DFT results

We ran r2SCAN meta-GGA on a (100)-oriented film of InGaAs2 (film thickness ca. 12 Å, Miller–Bravais indices {11-20} in the underlying hexagonal lattice) and found that its ionization potential (IP) is 5.23 eV.
When a 2D form of InGaSSe in R3m, no. 160 (layer number N = 1) is calculated with r2SCAN+D3(BJ) (remark: doubtful), the ionization potential (IP) is 6.66 eV.
When the M-type lutetium tantalate (010) surface (thickness t = 16.3 Å) is calculated with DFT (PBE), the ionization potential (IP) is 7.17 eV.
When a 2D form of Ge2SSe in P2_1/m, no. 11 (layer count 3) is calculated with HSE06@PBE, the ionization potential (IP) is 4.91 eV. Experimentally, Ge2SSe (alloy, Pnma) has an ionisation energy of 5.6 eV (XPS).
We ran rSCAN on a 2D form of ZnSiCl6 and found that its ionization potential (IP) is 7.95 eV.
We ran HSE06@PBE on the (11-20) surface of LuF3 in P-3m1 (7.7 Å film) and found that its ionization potential (IP) is 10.93 eV.
We ran HSEsol on a 2D form of Sn2NBr and found that its ionization potential (IP) is 5.80 eV.
When a 2D form of monoclinic indium monoselenide (layer count 3) is calculated with HSE06@PBE, the ionization potential (IP) is 5.84 eV.